Calculated properties

trigonal C7P2O3 in No. 143 | r2SCAN+rVV10 | volume: 14 Å^3/atom
monoclinic gallium selenide in No. 12 | HSE06+D3 | volume: 24 Å^3/atom [experimental value: GaSe (P63/mmc): volume = 24.24 Å³/atom (diffraction)]
rhombohedral copper(I) bromide in No. 160 | rev-vdW-DF2 | volume: 22 Å^3/atom [experimental value: CuBr (F-43m): volume = 23.03 Å³/atom (diffraction)]
TaOsGe in Ima2 | r2SCAN meta-GGA | volume: 15 Å^3/atom